Q: What does GGA-PBEsol give for cubic Zr3CdC in No. 221?
A: The average volume per atom is 18.5 Å³/atom.

Task: estimate the PET-MAD-S 1.6+D3(BJ) (machine-learned potential) result for tetragonal LiAlS2 in No. 122.
Answer: average volume per atom 19.5 Å³/atom

Task: estimate the GGA-PBEsol result for hexagonal Ag2InGaO4 in No. 187.
Answer: average volume per atom 13.2 Å³/atom

Q: What does optB86b-vdW give for Sc2As in P4/nmm?
A: The average volume per atom is 19.6 Å³/atom.

Task: estimate the HSE06 result for tetragonal TiRhCo2 in No. 123.
Answer: average volume per atom 12.0 Å³/atom

Task: estimate the PET-OMat-S (machine-learned potential) result for FeV in Pm-3m (-1% biaxial strain in the (001) plane).
Answer: average volume per atom 11.9 Å³/atom
When unstrained FeV (Pm-3m) is measured, the volume is 12.32 Å³/atom (diffraction).

Task: estimate the HSE06 result for hexagonal Li3Lu3Zn2Ag in No. 189.
Answer: average volume per atom 21.1 Å³/atom

Task: estimate the GGA-PBEsol result for rhombohedral In5Ga2Sb3As4 in No. 160.
Answer: average volume per atom 29.3 Å³/atom